Simulation summary

With r²SCAN, we obtain for orthorhombic AgCNS in Pnnm, orthorhombic a mean atomic volume of 20.0 Å³/atom. Measurements on it find a volume of 20.16 Å³/atom (diffraction).
With GGA-PBEsol, we obtain for ZnSnSb2 in I-42d (-2% uniaxial strain along [110]) a mean atomic volume of 30.7 Å³/atom.
With HSE, we obtain for Li3Ga in Fm-3m a mean atomic volume of 16.0 Å³/atom.
With TPSS, we obtain for NbRuRhGa in F-43m a mean atomic volume of 14.8 Å³/atom.
With SevenNet-l3i5 (machine-learned potential), we obtain for L12 TiPd3 in Pm-3m, cubic (-1.5% biaxial strain in the (111) plane) a mean atomic volume of 14.9 Å³/atom. Experimentally, unstrained TiPd3 (Pm-3m) has a volume of 13.94 Å³/atom (diffraction).
Calculations on TiNbC in R-3m with r²SCAN yield a mean atomic volume of 13.7 Å³/atom.
With MACE-MPA-0+D3(BJ) (machine-learned potential), we obtain for monoclinic CaNbSbO6 in Cm, monoclinic a mean atomic volume of 14.1 Å³/atom.
With SevenNet-0 (machine-learned potential), we obtain for CsMgAgSe2 in Cmme a mean atomic volume of 31.9 Å³/atom.
Calculations on tetragonal BaMgBiH in P4/nmm, tetragonal with r²SCAN yield a mean atomic volume of 26.7 Å³/atom.
Calculations on rhombohedral Ta2VMo2 in R-3m, rhombohedral with r2SCAN+SOC yield a mean atomic volume of 16.0 Å³/atom.
Calculations on tetragonal VIr2Rh in P4/mmm, tetragonal (+2% biaxial strain in the (110) plane) with r²SCAN yield a mean atomic volume of 14.1 Å³/atom.
Calculations on rhombohedral PtSe in R3m, rhombohedral with HISS yield a mean atomic volume of 18.8 Å³/atom.
With GFN1-xTB (tight binding), we obtain for Bi4TeSe5 in Cm a mean atomic volume of 26.5 Å³/atom.
With HSE12s, we obtain for tetragonal CaNiC in P4_2/mmc, tetragonal a mean atomic volume of 15.7 Å³/atom.
With DFT-LDA, we obtain for Ba3SnS4 in Pmm2 (at 6 GPa) a mean atomic volume of 25.4 Å³/atom.
With r2SCAN-L, we obtain for tetragonal Zr4PtCu in I422, tetragonal a mean atomic volume of 19.8 Å³/atom.
With mBEEF, we obtain for BaAu2Ga2 in I4/mmm (+1.5% uniaxial strain along [001]) a mean atomic volume of 23.1 Å³/atom.
With DFT-LDA, we obtain for tetragonal KNaMg2Bi2 in P4mm, tetragonal a mean atomic volume of 29.7 Å³/atom.
Calculations on cubic BaCa3Pd in Pm-3m, cubic with AM05 yield a mean atomic volume of 36.5 Å³/atom.
With HSE06+D3(BJ), we obtain for 1T-SnS2 a mean atomic volume of 21.8 Å³/atom.
Calculations on VGeAs in I4mm with r²SCAN yield a mean atomic volume of 14.7 Å³/atom.
With optB88-vdW, we obtain for trigonal Pt5S3Se5Te2 in P3m1, trigonal (at 8 GPa) a mean atomic volume of 19.4 Å³/atom.
With r²SCAN, we obtain for tetragonal BaLa2O2 in I4/mmm, tetragonal a mean atomic volume of 34.9 Å³/atom.
Calculations on rhombohedral ZrSe2 in R-3m, rhombohedral with HSE06+D3(BJ) yield a mean atomic volume of 24.1 Å³/atom.